Simulation summary

| Compound | Space group | System | Functional | Remark | Result | expt. |
|---|---|---|---|---|---|---|
| cubic Y3AlN | Pm-3m | - | r2SCAN meta-GGA | - | Poisson's ratio (Hill) 0.194; longitudinal acoustic velocity (polycrystalline average) 6.348 km/s; polycrystalline shear wave velocity 3.913 km/s; Θ_D (elastic) 460.9 K | - |
| cubic chromium | Fm-3m | - | r²SCAN+rVV10 | - | mean atomic volume 11.5 Å³/atom | volume 12.46 Å³/atom (diffraction) |
| monoclinic C5H6O2 | P2_1/c | at 4.5 gigapascals | r²SCAN+D3(BJ) | without LO-TO splitting | highest Γ-point phonon frequency 3265 1/cm | - |
| In5PSb4 | R3m | - | DFT-LDA | - | density of states within about 0.2 eV of the Fermi energy 0.045 states/eV per atom | - |
| tetragonal ordered Mg0.5Cd0.5O | P4/mmm | - | r2SCAN meta-GGA | - | incompressibility 156 GPa | - |
| rhombohedral Mg2Cd5Te7 | R3m | +2.25% biaxial strain in (0001), no Poisson relaxation | HSE06 hybrid DFT | - | calculated direct gap E_g,dir 1.657 eV; E_strain 8.876 meV/atom; avg. in-plane stress (+ = tension) 1.877 GPa | - |
| lonsdaleite (carbon) | - | - | r²SCANh | - | calculated direct gap E_g,dir 5.976 eV | C (Fd-3m): smallest direct gap 7.3 eV (ultraviolet reflectance with Kramers-Kronig analysis) |
| orthorhombic Tl2PdF3Br | Amm2 | - | PET-OMAD-S (machine-learned potential) | - | mean atomic volume 21.9 Å³/atom | - |